## Fe$_4$CoSn$_2$ (No. 166), 3 GPa
DFT (r2SCAN) results
cell volume per atom: 13.8 Å^3/atom

## AgCrP2S6 (P2/c), -1.2% uniaxial strain along [001]
r²SCAN+rVV10 results
remark: not the ground state
cell volume per atom: 20.2 Å^3/atom
observed: unstrained AgCrP2S6 (P2/c): volume 20.32 Å³/atom (diffraction)

## TiCo$_6$Al$_6$ (No. 71), (001) biaxial strain, ε = +1%
SevenNet-l3i5 (machine-learned potential) results
cell volume per atom: 13.0 Å^3/atom

## AsNS$_2$F$_6$ (No. 12), 2 GPa
PET-OMat-S+D3(BJ) (machine-learned potential) results
cell volume per atom: 14.5 Å^3/atom

## Hf$_6$ScGaN (No. 216)
DFT-PBEsol results
cell volume per atom: 18.8 Å^3/atom

## B1 cadmium selenide, -0.75% [001] uniaxial strain
MACE-MPA-0 (machine-learned potential) results
cell volume per atom: 23.6 Å^3/atom
observed: unstrained CdSe (P63mc): volume 28.05 Å³/atom (diffraction)

## La$_2$Cu$_2$Au$_3$ (No. 12)
DFT (r2SCAN) results
cell volume per atom: 20.9 Å^3/atom

## YCd$_2$Al$_2$ (No. 139)
PBEsol+SOC results
cell volume per atom: 21.1 Å^3/atom

## Pt$_3$SiGe$_4$ (No. 6)
DFT (r2SCAN) results
cell volume per atom: 17.8 Å^3/atom

## Sc4Ni6SnGe3 (Pm), at 4.5 GPa
DFT (r2SCAN) results
cell volume per atom: 14.8 Å^3/atom

## Pb$_3$SnSe$_4$ (No. 139)
MACE-MPA-0 (machine-learned potential) results
cell volume per atom: 29.6 Å^3/atom

## CsCl-type strontium telluride, 2 GPa
DFT-PBEsol results
cell volume per atom: 30.9 Å^3/atom

## RuCo$_3$Ge$_3$Si (No. 146)
DFT-PBEsol results
cell volume per atom: 12.3 Å^3/atom

## NiCu$_6$ (No. 166)
GFN1-xTB (tight binding) results
cell volume per atom: 13.7 Å^3/atom

## CdZn2SeTe2 (P3m1), -0.75% uniaxial strain along [11-20]
MACE-MPA-0 (machine-learned potential) results
cell volume per atom: 30.0 Å^3/atom

## arsenic dioxide (No. 141)
DFT (LDA) results
cell volume per atom: 12.1 Å^3/atom
observed: AsO2 (Pnma): volume 13.63 Å³/atom (diffraction)

## Cs2TaI6 (P-3m1)
MS-PBEl results
remark: doubtful: it relaxed to a cell whose proportions differ from the given one's by over 8%
cell volume per atom: 53.8 Å^3/atom

## Hf$_3$TaSe$_7$Te (No. 156)
r²SCAN+rVV10 results
cell volume per atom: 25.1 Å^3/atom

## TaRuNi$_4$ (No. 216)
HISS results
remark: doubtful
cell volume per atom: 12.2 Å^3/atom

## Ba$_2$SrIn$_2$As$_4$ (No. 12), (001) biaxial strain, ε = +0.8%
PET-OMat-S (machine-learned potential) results
cell volume per atom: 31.4 Å^3/atom

## TaCr5 (Cmmm)
SevenNet-l3i5 (machine-learned potential) results
cell volume per atom: 12.8 Å^3/atom

## Ag7Cu (Fm-3m)
DFT-PBEsol results
cell volume per atom: 16.0 Å^3/atom

## ZrSn$_3$Se$_8$ (No. 8)
rev-vdW-DF2 results
cell volume per atom: 26.2 Å^3/atom

## ScAlSb$_2$ (No. 186)
rev-vdW-DF2 results
cell volume per atom: 27.9 Å^3/atom